Pb$_{5}$S$_{2}$I$_{6}$ [#12], on the r2SCAN+rVV10 structure / QSGW / calculated bandgap energy: 3.26 eV [lab value: optical gap = 2.0 eV (approximate value, reflection spectra)]
B1 rubidium chloride / DFT-r2SCAN (remark: without LO-TO splitting) / maximum zone-center phonon frequency (no LO-TO splitting): 117 cm⁻¹ [lab value: RbCl (Fm-3m): highest zone-centre phonon = 118 cm⁻¹ (film, far-infrared transmission)]
spinel cadmium chromium selenide [#227] / optB86b-vdW / magnetic moment per atom: 0.86 μ_B/atom [lab value: saturation moment per atom = 0.8543 μB (magnetometry)]
orthorhombic chrome carbide / r²SCAN+D3 / volume per atom: 8.8 Å³/atom [lab value: volume = 9.02 Å³/atom (diffraction)]
CeIn$_{3}$ [#221] / DFT-r2SCAN / cohesive energy (E$_{c}$): 3.33 eV/atom
calcite-type ferric borate / PBE0 / NAC-corrected ω$_{max}$ at Γ: 1396 cm⁻¹
hcp ruthenium metal / revPBE / a: 2.731 Å / lattice parameter c: 4.305 Å [lab value: a = 2.706, c = 4.282 Å (hcp, 293 K)]
K2S [Fm-3m], on the r2SCAN+rVV10 structure / r²SCAN0 / calculated E$_{g}$ (direct): 4.43 eV
CdSc$_{2}$S$_{4}$ thiospinel / r²SCANh / enthalpy of formation: -1.87 eV/atom
Lu [P63/mmc] / rev-vdW-DF2 / single-crystal elastic constant C33: 101 GPa / single-crystal elastic constant C44: 32.9 GPa / single-crystal elastic constant C66: 33.8 GPa [lab value: C33 = 80.86 GPa (hcp, single crystal, 300 K, adiabatic), C44 = 26.79 GPa (single crystal, ultrasonic), C66 = 28.5 GPa (hcp, single crystal, 147.4 K)]
TmFeO$_{3}$ (thulium orthoferrite) [#62] / revPBE / static dielectric constant: 54.3
hcp technetium / rev-vdW-DF2 / aggregate shear modulus: 143 GPa / polycrystalline Young's modulus E: 372 GPa / Poisson coefficient ν in the isotropic approximation: 0.301 / single-crystal elastic constant C11: 506 GPa / single-crystal elastic constant C12: 236 GPa / single-crystal elastic constant C13: 186 GPa [lab value: shear modulus = 123 GPa (hcp, polycrystal, 298 K), Young's modulus = 318 GPa (hcp, polycrystal, 298 K), Poisson's ratio = 0.309 (hcp, polycrystal, 298 K)]
hexagonal close-packed thallium metal / r²SCAN+D4 / a: 3.514 Å / lattice parameter c: 5.532 Å [lab value: a = 3.46 Å (hex)]
α-silver gallium oxide / revTPSS / enthalpy of formation: -1.24 eV/atom
Cs$_{2}$CuCl$_{4}$ (cesium tetrachlorocuprate(II)) [#62] / RPBE / magnetic moment per atom: 0.14 μ_B/atom [lab value: Cs2CuCl4 (tetragonal layered, I4/mmm): saturation moment per atom = 0.1557 μB (in the basal plane, 2 K, SQUID magnetization)]
CrB-type PrNi / PBE+D3 / volume per atom: 21.6 Å³/atom [lab value: volume = 22.06 Å³/atom (diffraction)]